DFT results

As measured, ZrO2 (P21/c) has a band gap of 5.5 eV. With HSE06@PBE, we obtain for monoclinic zirconia (P21/c) a calculated largest energy gap near the Fermi level of 5.543 eV and a calculated gap between the highest occupied and lowest unoccupied levels of 5.543 eV.
Calculations on a 2D sheet of Al2SeS (R3m) (1 layer) with r2SCAN+D3(BJ) yield an electron affinity of 3.92 eV.
Calculations on Sr2CuO4(001) (I4/mmm) (12.2 Å film) with r2SCAN yield a D(E) averaged from about 0.2 eV below to about 0.2 eV above EF of 0.412 states/eV per atom.
Calculations on Al8Sb3As3Bi2 (Fmm2) with PET-OMAD-S (machine-learned potential) yield a K0 of 53 GPa.
Experiment gives SrTiO3 (I4/mcm) a volume of 11.84 Å³/atom (diffraction). With PET-MAD-S 1.6 (machine-learned potential), we obtain for tetragonal strontium titanate (I4/mcm) a mean atomic volume of 11.9 Å³ per atom.
Calculations on a neutral interstitial H atom in wurtzite gallium nitride (36-atom cell) with PBEsol yield a largest displacement of a host atom of 0.465 Å.
Calculations on an I atom occupying a Te lattice site (site 3 of 4) in tungsten ditelluride (WTe2) (Pmn21) (1 in 16) with SevenNet-l3i5 (machine-learned potential) (remark: doubtful: it includes the strain energy of another functional's geometry) yield an energy of substitution of 0.17 eV.
Calculations on Tl2CdGeTe4(100) (I-42m) (4.2 Å film) with PW91 (remark: doubtful: it includes the strain energy of another functional's geometry) yield a surface formation energy of 0.22 J m⁻².
Experimentally, bulk HfO2 (monoclinic, P21/c) has a band gap of 5.8 eV. Calculations on tetragonal hafnium oxide(100) (7.1 Å film) with PBE0@PBE yield a calculated bandgap of 6.26 eV.
With MS2, we obtain for a sheet of Zr3Se2S4 a reciprocal of the direction-averaged inverse hole effective mass of 0.279 m_e.
With HSE06@PBE, we obtain for cubic zirconium oxysulfide(001) (5.7 Å film) a calculated Eg^dir of 3.676 eV.
With HSEsol, we obtain for CsKSe(110) (F-43m) (14.2 Å film) a calculated bandgap of 2.43 eV.